{"compound": "wurtzite CuCl", "space_group": "P63mc", "expt.": "volume 21.25 Å³/atom (diffraction)", "method": "vdW-DF", "volume per atom [Å³/atom]": 22.2}
{"compound": "beta-MoB2", "system": "(11-20) face, 7.5 Å film", "method": "r2SCAN", "remark": "doubtful: it includes the strain energy of another functional's geometry", "surface energy γ [J m⁻²]": 3.14}
{"compound": "Ti2MoAl", "space_group": "Fm-3m", "system": "(110) surface, 6.7 Å film", "method": "PBE", "remark": "doubtful: it includes the strain energy of another functional's geometry", "surface energy γ [J m⁻²]": 2.06}
{"compound": "α-Si3N4", "space_group": "P31c", "expt.": "a = 7.759, c = 5.613 Å (α)", "method": "PBEsol", "a [Å]": 7.795, "c-axis length [Å]": 5.651}